Computed values

With LDA, we obtain for NiAs-type AlP (space group P63/mmc) (+1% biaxial strain in the (0001) plane) a mean Fermi velocity of 6.522 10⁵ m/s and a mean in-plane stress, positive in tension of 2.057 GPa.
Calculations on wurtzite AlSb with PBEsol yield a volume of 29.3 Å³/atom. As measured, AlSb (F-43m) has a volume of 28.86 Å³/atom (diffraction).
With PBEsol, we obtain for GeTi2O6 (space group C222) a density of 2.573 g/cm³, a mean distance to the nearest neighbour of 1.779 Å, a lattice constant a of 5.667 Å, a lattice constant b of 9.728 Å, a lattice constant c of 6.190 Å and a mean distance from the Ti site to its 4 nearest neighbours of 1.806 Å.
With PBE+D3(BJ), we obtain for Hf3S5Se (space group P3m1) a volume of 22.0 Å³/atom.
With PBE, we obtain for trigonal TaNbAl10 (space group No. 149) (under biaxial strain of +2.25% in the (0001) plane, other dimensions fixed) a mean distance to the nearest neighbour of 2.824 Å, a shortest distance from Al to its first shell of neighbours of 2.816 Å and a longest distance from Al to its first shell of neighbours of 3.044 Å.
Calculations on trigonal HfVCN (space group No. 156) with SevenNet-l3i5 (machine-learned potential) yield a formation energy of -0.96 eV/atom.
With HSE03, we obtain for GeSiO4 (space group Cmmm) (-2% biaxial strain in the (001) plane) a computed band gap of 4.99 eV.
Calculations on In4Ga3P6As (space group R3m) with PET-OMat-S (machine-learned potential) (remark: without LO-TO splitting) yield a highest zone-center phonon of 350 cm-1.
Calculations on monoclinic Ge2STe (space group No. 8) (+2% (001) biaxial strain) with PBEsol yield an energy relative to the unstrained cell of 3.793 meV/atom and a mean in-plane stress, positive in tension of 1.411 GPa.
Calculations on tetragonal Cu2CoSiS4 (space group No. 121) (+1.6% (001) biaxial strain) with r2SCAN yield a largest spin moment on one atom of 2.369 μB, an energy relative to the unstrained cell of 2.890 meV/atom and a mean in-plane stress, positive in tension of 1.771 GPa.
With vdW-DF-C09, we obtain for rhombohedral CrBr3 (space group No. 148) a hole mass (harmonic mean over directions) of 2.648 m_e and a largest spin moment on one atom of 3.066 μB. Experimentally, it has an ordered moment of 2.83 μB (rhombohedral BiI3 type, for Cr, polarized neutron diffraction).
With r2SCAN, we obtain for InAlAsBi (space group P3m1) a lowest optical phonon at the zone centre (negative if imaginary) of 31.97 cm⁻¹.
Calculations on monoclinic In3Ga2AlN6 (space group No. 8) (at p = 8 GPa) with PBE yield a volume of 13.0 Å³/atom.
With PBE, we obtain for cubic Mg3Cu3As4 (space group No. 215) (+3% (001) biaxial strain) a density of 4.462 g/cm³, a mean distance to the nearest neighbour of 2.545 Å, a shortest distance from Mg to its first shell of neighbours of 2.707 Å, a longest distance from Mg to its first shell of neighbours of 3.034 Å and a strain normal to the (001) plane of -3.409 %.
With PBEsol, we obtain for orthorhombic VNbO4 (space group No. 65) (under biaxial strain of +1.5% in the (001) plane, other dimensions fixed) a mean distance to the nearest neighbour of 1.994 Å, a shortest distance from V to its first shell of neighbours of 1.976 Å and a longest distance from V to its first shell of neighbours of 2.015 Å.
Calculations on hexagonal TiMoTe4 (space group No. 187) (+4.5% [11-20]/[0001] shear strain) with r²SCAN+SOC yield a computed band gap of 0.00 eV.
Calculations on orthorhombic MnInAl (space group No. 69) (-1.6% (010) biaxial strain) with PBEsol yield a magnetic moment of 0.45 μB/atom.
With GFN1-xTB (tight binding), we obtain for tetragonal Sn (space group No. 139) a shear modulus (Hill average) of 11.02 GPa, a Young's modulus (Hill average) of 30.87 GPa, an elastic constant C11 of 58.35 GPa, an elastic constant C12 of 42.42 GPa, an elastic constant C13 of 46.75 GPa and an elastic constant C33 of 88.67 GPa. In experiments on Sn (I41/amd), the Young's modulus is 44.3 GPa (298 K). In experiments on Sn (β (tetragonal), I41/amd), the shear modulus is 20.6 GPa.
Calculations on MgTiAgTl (space group F-43m) (on the lattice of MgHfAgTl) with PBE yield a density of states at the Fermi level of 0.737 states/eV per atom, a mean Fermi velocity of 2.477 10⁵ m/s and a largest spin moment on one atom of 0.000 μB.
Calculations on NbSi4C5 (space group P3m1) with PBEsol yield a density of states within about 0.2 eV of the Fermi level of 0.242 states/eV per atom.
Calculations on rhombohedral Zn2SnGeO6 (space group No. 146) (+2% (0001) biaxial strain) with HSE06@PBE yield a computed band gap of 3.06 eV.
Calculations on tetragonal AlNbO4 (space group No. 115) with MACE-MPA-0 (machine-learned potential) yield a lowest optical phonon at the zone centre (negative if imaginary) of 31.63 cm⁻¹.
With PBE, we obtain for cubic Ga4N (space group No. 221) (remark: without LO-TO splitting) a highest zone-center phonon of 215 cm-1.
Calculations on GaAl3As3Sb (space group R3m) with PBEsol yield a lattice constant a of 8.208 Å, a lattice constant c of 10.04 Å, a density of 4.228 g/cm³ and a mean distance to the nearest neighbour of 2.496 Å.